Calculated properties

monoclinic RbAg3Te2 (#12) | DD-r2SCANH with spin-orbit coupling | DD-r²SCANH direct–fundamental gap difference E_g,dir − E_g 0.02 eV
orthorhombic La3CuGe2 (#62) | r2SCAN | largest site-resolved magnetic moment 0.23 μB | spontaneous magnetization 0.14 T | magnitude of the spin polarisation P at the Fermi energy 63 % | E(lowest non-FM order) − E(FM) 7 meV per magnetic atom
tetragonal Cu2MgSiTe4 (#121) | PBEsol, on the structure from r2SCAN+rVV10 | electronic dielectric constant calculated with PBEsol 11.09
KLiZnS2 (P3m1) | r2SCAN | hole effective mass in the heaviest direction 6.73 m₀ | energy separation to the next band at the valence band maximum 0.00 eV | smallest direct gap between the first and second conduction bands near the band edge 2.27 eV | closest approach in energy of the top valence band to the next lower band around the VBM 0.00 eV | absolute CBM offset between spin channels 0.00 eV | absolute VBM offset between spin channels 0.00 eV
monoclinic LiAl2Se3I (#8) | PBEsol | maximum longitudinal piezoelectric modulus e_max 0.16 C/m2 | max. longitudinal piezoelectric d coefficient 5.8 pC/N | maximum piezoelectric voltage constant g_33 over all directions 90.3 mV m/N | orientation-optimized shear piezoelectric coefficient 13.0 pC/N | hydrostatic piezoelectric strain constant 4.4 pC/N | maximum longitudinal thickness-mode coupling k_t² 0.8 %
tetragonal Li2RhSi2 (#139) | r2SCAN | density 4.24 g/cc | energy above the lowest-energy combination of other phases 420 meV atom⁻¹ | crystal binding energy relative to isolated atoms 3.73 eV per atom | total DOS at the Fermi energy 0.26 per eV per atom
tetragonal LiIn2PS2 (#119) | r2SCAN+rVV10 | calculated E_P at the smallest direct gap 4.20 eV
trigonal SrAs2O6 (#162) | r2SCAN (remark: without LO-TO splitting) | maximum zone-center phonon frequency (no LO-TO splitting) 751 1/cm
AgCd2IO6 (R3) | a switching path (energies and Berry phases in r2SCAN) | intrinsic coercive field 22.5 MV/cm
monoclinic CdSbS2Br (#12) | HSE06+D3 | calculated min. direct gap 2.44 eV | density 5.34 g/cc | energy above the lowest-energy combination of other phases -16 meV atom⁻¹
orthorhombic Ta3Ir3ZnSb2 (#44) | HSE06 | calculated min. direct gap 1.42 eV | density 13.84 g/cc | energy above the lowest-energy combination of other phases -37 meV atom⁻¹
rhombohedral magnesium carbodiimide (#166) | r2SCAN (remark: without LO-TO splitting) | maximum zone-center phonon frequency (no LO-TO splitting) 2140 1/cm
AgCu3TiSe4 (P-43m) | HSE06 | calculated E_gap 2.27 eV
tetragonal PbGa2S4 (#79) | r2SCAN+rVV10 | pressure dependence of the mean index of refraction d⟨n⟩/dP 42.52 10⁻³ per GPa | maximum stress-optic coefficient 29.17 per TPa | maximum acousto-optic figure of merit M_2 for longitudinal waves 87.9 10⁻¹⁵ s³/kg | highest value of the Brillouin figure n⁷p²/(ρv) 2826.3 10⁻⁹ m² s/kg
filled skutterudite BaIr4As12 | a learned potential, at 300 K with vibrations, on a structure that the potential relaxed and DFT didn't | finite-temperature volume V at 300 K (MLIP, vibrations included) 18.71 Å^3/atom
monoclinic Na4Ti3OsO12 (#7) | r2SCAN | net magnetization 0.00 μB/atom
tetragonal LiZnSiPN4 (#82) | HSE06 | calculated E_gap 4.59 eV
tetragonal KAuPo (#129) | r2SCAN+rVV10 | net magnetization 0.00 μB/atom
BaCaAl2Si2 (P-6m2) | anisotropic Eliashberg theory in PBEsol | critical temperature within the anisotropic Migdal–Eliashberg formalism 0.8 K
PbFCl-type bismuthyl bromide | r2SCAN, of the electrons alone | optical anisotropy Δn 0.369 | n 2.457 [experimental value: BiOBr (layered BiOBr, P4/nmm): refractive index = 2.2 (nanostructure, at 1550 nm, in the basal plane, spectral ellipsometry)]
cubic Rb2Pb2O3 (#199) | r2SCAN | density 6.25 g/cc | energy above the lowest-energy combination of other phases -58 meV atom⁻¹ | crystal binding energy relative to isolated atoms 3.63 eV per atom
tetragonal LiMg4Au5Ge5 (#82) | r2SCAN | average volume per atom 19.5 Å^3/atom
Ba3GeTe (Pnma), temperature: 300 | Boltzmann equation in PET-MAD, on a structure that the potential relaxed and DFT didn't | proportion of lattice thermal conductivity due to interband phonon tunnelling at 300 K (Boltzmann transport, machine-learned interatomic potential) 21 % | proportion of heat-carrying phonon scattering due to 4-phonon interactions at 300 K (Peierls-Boltzmann equation, machine-learning force field) 7 % | phonon mean free path at which the normalized cumulative κ_L reaches 0.5 (BTE with an MLFF, T = 300 K) 8.3 nm
tetragonal YNbCo4B4 (#123) | r2SCAN | E_f -0.47 eV per atom
MgCuAs (P63mc) | r2SCAN | average volume per atom 16.4 Å^3/atom [experimental value: MgCuAs (P4/nmm): volume = 16.31 Å³/atom (diffraction)]
NaLi2GaF6 (R3) | r2SCAN | density 3.49 g/cc | energy above the lowest-energy combination of other phases 29 meV atom⁻¹ | crystal binding energy relative to isolated atoms 4.28 eV per atom
Ba2ZnCl6 (P-62m) | HSE06 | calculated E_gap 5.36 eV
tetragonal BaLaGaO4 (#107) | r2SCAN | hydrostatic piezoelectric strain constant 0.4 pC/N | lowest eigenvalue of the piezoelectric strain tensor d_3jk (field along polar axis 3) -0.4 pC/N | maximum shear piezoelectric coefficient 26.2 pC/N | highest piezoelectric coupling k² for thickness-shear vibration 11.4 %
tetragonal Th2Pb (#140) | PBEsol with the coupling to phonons, with spin-orbit coupling | linear specific heat coefficient including spin-orbit effects 8.07 mJ/(mol K²)
tetragonal Na4Bi2Te (#139) | r2SCAN, from the optical spectrum | plasma frequency ω_p of the free electrons 5.19 eV
trigonal AgCdScI6 (#149) | r2SCAN+rVV10 | E_f -0.92 eV per atom
pyroxene CaZnGe2O6 | HSE06 | calculated E_gap 4.55 eV